Calculated properties

When RuZn₄Cd₂ (I4/mmm, tetragonal) is calculated with optB86b-vdW, the density of electronic states g(E) within roughly 0.2 eV on either side of the Fermi level is 0.418 states/eV per atom.

We ran TM on Sc5Ag4Al (P4/mmm) (+1.5% biaxial strain in the (100) plane, other dimensions held) and found that its density of electronic states g(E) within roughly 0.2 eV on either side of the Fermi level is 0.757 states/eV per atom.

When BaSrMg₂In₆ (C222, orthorhombic) (-4.5% biaxial strain in the (001) plane, other dimensions held) is calculated with PBEsol, the density of electronic states g(E) within roughly 0.2 eV on either side of the Fermi level is 0.298 states/eV per atom, the energy difference ΔE with respect to the unstrained lattice is 41.76 meV atom⁻¹ and the average in-plane stress (tensile positive) is -6.035 GPa.

When La5As4Sb (I4/mmm) (-0.75% biaxial strain in the (001) plane) is calculated with HSE06, the density of electronic states g(E) within roughly 0.2 eV on either side of the Fermi level is 0.039 states/eV per atom.

When Pb₂HgSe₃ (Immm, orthorhombic) is calculated with vdW-DF-C09, the density of electronic states g(E) within roughly 0.2 eV on either side of the Fermi level is 0.105 states/eV per atom.

When A15 niobium-three-tin (-3% biaxial strain in the (110) plane) is calculated with HSE12s (remark: doubtful: the cells may differ in a second way, such as a distortion that only some of them made, so their differences needn't come from the stated change), the density of electronic states g(E) within roughly 0.2 eV on either side of the Fermi level is 0.865 states/eV per atom.

When Ni₂CuAl₆ (Immm, orthorhombic) is calculated with r2SCAN+rVV10, the density of electronic states g(E) within roughly 0.2 eV on either side of the Fermi level is 0.364 states/eV per atom.

We ran WC on Nb₂PtAg₃ (Pmm2, orthorhombic) and found that its density of electronic states g(E) within roughly 0.2 eV on either side of the Fermi level is 0.479 states/eV per atom.

When Sr₃MgO (Pm-3m, cubic) is calculated with r2SCAN+rVV10, the density of electronic states g(E) within roughly 0.2 eV on either side of the Fermi level is 0.708 states/eV per atom.

We ran r²SCAN on Ga₃Al₂N₄P (R3m, rhombohedral) (+2.4% uniaxial strain along [0001], other dimensions held) and found that its density of electronic states g(E) within roughly 0.2 eV on either side of the Fermi level is 0.061 states/eV per atom, its energy difference ΔE with respect to the unstrained lattice is 7.563 meV atom⁻¹ and its longitudinal stress in uniaxial tension (+) or compression (−) is 8.198 GPa.

When RbKNaAgF₆ (F-43m, cubic) (on the lattice of RbKNaCuF6) is calculated with PBEsol, the density of electronic states g(E) within roughly 0.2 eV on either side of the Fermi level is 0.875 states/eV per atom.

We ran LAK on NiAs-type niobium(II) sulfide (-3% uniaxial strain along [1-100]) and found that its density of electronic states g(E) within roughly 0.2 eV on either side of the Fermi level is 0.641 states/eV per atom and its average vF is 5.579 10⁵ m/s.

We ran r²SCAN on MoRu₃ (Pmm2, orthorhombic) and found that its density of electronic states g(E) within roughly 0.2 eV on either side of the Fermi level is 0.879 states/eV per atom and its average vF is 4.707 10⁵ m/s.

We ran PBEsol on Ba2FeTaO6 (P4/mmm) (+0.8% biaxial strain in the (001) plane) (remark: not the ground state) and found that its density of electronic states g(E) within roughly 0.2 eV on either side of the Fermi level is 0.250 states/eV per atom, its DOS spin polarization near EF is -48.53 %, its maximum spin magnetic moment on a single atom is 3.356 μB, its energy difference ΔE with respect to the unstrained lattice is 1.566 meV atom⁻¹ and its average in-plane stress (tensile positive) is 2.592 GPa.

When MnPdN₂ (I-42d, tetragonal) is calculated with v2-sregTM (remark: doubtful: the cell's symmetry or starting geometry may have kept it from a lower structure), the density of electronic states g(E) within roughly 0.2 eV on either side of the Fermi level is 0.801 states/eV per atom.

We ran PBEsol on triiron silicide (Fm-3m, cubic) (-4.5% uniaxial strain along [111], other dimensions held) and found that its density of electronic states g(E) within roughly 0.2 eV on either side of the Fermi level is 0.999 states/eV per atom, its average vF is 1.661 10⁵ m/s, its DOS spin polarization near EF is 39.45 %, its maximum spin magnetic moment on a single atom is 2.389 μB and its longitudinal stress in uniaxial tension (+) or compression (−) is -25.10 GPa. Experimentally, unstrained Fe3Si (Fm-3m) has an ordered moment of 1.2 μB (for Fe).

We ran LDA+SOC on CuFeSb (P4/nmm, tetragonal) and found that its density of electronic states g(E) within roughly 0.2 eV on either side of the Fermi level is 0.854 states/eV per atom, its maximum spin magnetic moment on a single atom is 1.956 μB and its max. abs. orbital moment on a single atom is 0.076 μB. Experimentally, CuFeSb (P4/nmm) has an ordered moment of 1.5 μB (for Fe, neutron powder diffraction).

We ran HSE12s+SOC on LuIrAl (P-62m, hexagonal) (-1.2% biaxial strain in the (0001) plane) and found that its density of electronic states g(E) within roughly 0.2 eV on either side of the Fermi level is 0.572 states/eV per atom, its energy difference ΔE with respect to the unstrained lattice is 1.866 meV atom⁻¹ and its average in-plane stress (tensile positive) is -1.071 GPa.

We ran GW (G0W0@PBE) on hafnium(III) nitride (P6₃/mmc, hexagonal) and found that its density of electronic states g(E) within roughly 0.2 eV on either side of the Fermi level is 0.240 states/eV per atom.

When SrPt₂AlGe (P4/nmm, tetragonal) (on the lattice of SrPt2SnGe) is calculated with HSE06, the density of electronic states g(E) within roughly 0.2 eV on either side of the Fermi level is 0.475 states/eV per atom.

When Li₄Ag (I4/m, tetragonal) is calculated with r²SCAN, the density of electronic states g(E) within roughly 0.2 eV on either side of the Fermi level is 0.369 states/eV per atom.

We ran SOGGA on TiPdAu (I4mm, tetragonal) and found that its density of electronic states g(E) within roughly 0.2 eV on either side of the Fermi level is 0.501 states/eV per atom, its average vF is 3.702 10⁵ m/s, its Voigt–Reuss–Hill shear modulus is 54.34 GPa, its E_Hill is 149.0 GPa, its elastic stiffness coefficient c11 is 218.0 GPa and its elastic stiffness coefficient c12 is 202.4 GPa.

We ran r2SCAN+rVV10 on ZrMo₂Se₄Te₂ (Cm, monoclinic) and found that its density of electronic states g(E) within roughly 0.2 eV on either side of the Fermi level is 0.469 states/eV per atom.

When Zr5MnRh4 (P4/mmm) (on the lattice of Ti5MnRh4) is calculated with r2SCAN+rVV10, the density of electronic states g(E) within roughly 0.2 eV on either side of the Fermi level is 0.653 states/eV per atom.